In experiments on undoped MgSiAs2 (I-42d), the optical gap is 1.83 eV (at an unstated temperature).
Task: estimate the DD-RSH-CAM result for Cl substituting for As in chalcopyrite MgSiAs2 in I-42d (12.5% Cl).
Answer: calculated width of the largest electronic gap close to EF 1.004 eV and calculated occupied-unoccupied gap 1.004 eV

Task: estimate the r2SCAN+rVV10 result for the neutral point defect S_Sn (site 3 of 3) in trigonal Sn3HfS6Se2 in P3m1, trigonal (36 atoms/cell).
Answer: calculated width of the largest electronic gap close to EF 0.747 eV and calculated occupied-unoccupied gap 0.747 eV

Q: What does DFT-PBEsol give for the point defect P_S in orthorhombic Mg2OS in Pmmn, orthorhombic (1/8 substitution)?
A: The calculated width of the largest electronic gap close to EF is 2.288 eV and the calculated occupied-unoccupied gap is 0.138 eV.

Measurements on H2CdO2 (P-3m1) find a band gap of 4.45 eV (nanostructure, 40 nm, optical absorption).
Q: What does evGW0@r2SCAN give for the point defect Zn_Cd in monoclinic H2CdO2 (1/6 substitution)?
A: The calculated width of the largest electronic gap close to EF is 4.096 eV and the calculated occupied-unoccupied gap is 4.096 eV.

Q: What does DFT-HSE06 give for Pb5Sn2Se2Te5 in Cm?
A: The calculated width of the largest electronic gap close to EF is 0.724 eV and the calculated occupied-unoccupied gap is 0.724 eV.

Task: estimate the DFT-HSE06 result for the neutral point defect V_O (site 5 of 5) in rhombohedral scandium zinc oxide Sc2Zn2O5 in R3m, rhombohedral (36 atoms/cell).
Answer: calculated width of the largest electronic gap close to EF 2.373 eV and calculated occupied-unoccupied gap 2.373 eV

Task: estimate the GW (G0W0@HSE06) result for monoclinic rubidium calcium zinc sulfide Rb2CaZn2S4 in C2/m, monoclinic.
Answer: calculated width of the largest electronic gap close to EF 4.248 eV and calculated occupied-unoccupied gap 4.248 eV

Q: What does DFT-HSE06 give for In6AlP2As5 in Cm?
A: The calculated width of the largest electronic gap close to EF is 0.819 eV and the calculated occupied-unoccupied gap is 0.819 eV.

Task: estimate the DFT-PBEsol result for InAl3P2As2 in P-4m2.
Answer: calculated width of the largest electronic gap close to EF 1.218 eV and calculated occupied-unoccupied gap 1.218 eV

Task: estimate the DFT-r2SCAN result for orthorhombic Ca2BN2F in Pnma, orthorhombic.
Answer: calculated width of the largest electronic gap close to EF 3.442 eV and calculated occupied-unoccupied gap 3.442 eV

Task: estimate the r2SCAN+D4 result for orthorhombic Ga6NP5 in C222, orthorhombic.
Answer: calculated width of the largest electronic gap close to EF 1.177 eV and calculated occupied-unoccupied gap 1.177 eV

Task: estimate the HSE12s result for the point defect Al_Ti in trigonal titanium tin sulfide TiSnS4 in P-3m1, trigonal (12.5% Al-doped).
Answer: calculated width of the largest electronic gap close to EF 0.865 eV and calculated occupied-unoccupied gap 0.000 eV

Task: estimate the HSE06+D3(BJ) result for Sb substituting for Te in Mg2TeCl2 in R-3m (14.3% Sb).
Answer: calculated width of the largest electronic gap close to EF 1.348 eV and calculated occupied-unoccupied gap 0.000 eV

Q: What does optB88-vdW give for a neutral Mg vacancy in SrCaMgPSb in Cmc21 (30-atom cell)?
A: The calculated width of the largest electronic gap close to EF is 1.154 eV and the calculated occupied-unoccupied gap is 0.000 eV.

Task: estimate the DFT-HSE06 result for a neutral O vacancy (1-fold site) in a sheet of CoTeMoO6 (36-atom cell) (remark: not the ground state).
Answer: calculated width of the largest electronic gap close to EF 1.793 eV, calculated occupied-unoccupied gap 1.793 eV, net spin magnetization integrated over the cell 12 μB and largest on-site spin moment 2.696 μB

Q: What does DFT-HSE06 give for Br substituting for S (next to 2 Ba, 3 K and 1 Th) in K2BaThS4 in P2/m (1 in 16)?
A: The calculated width of the largest electronic gap close to EF is 3.215 eV and the calculated occupied-unoccupied gap is 0.000 eV.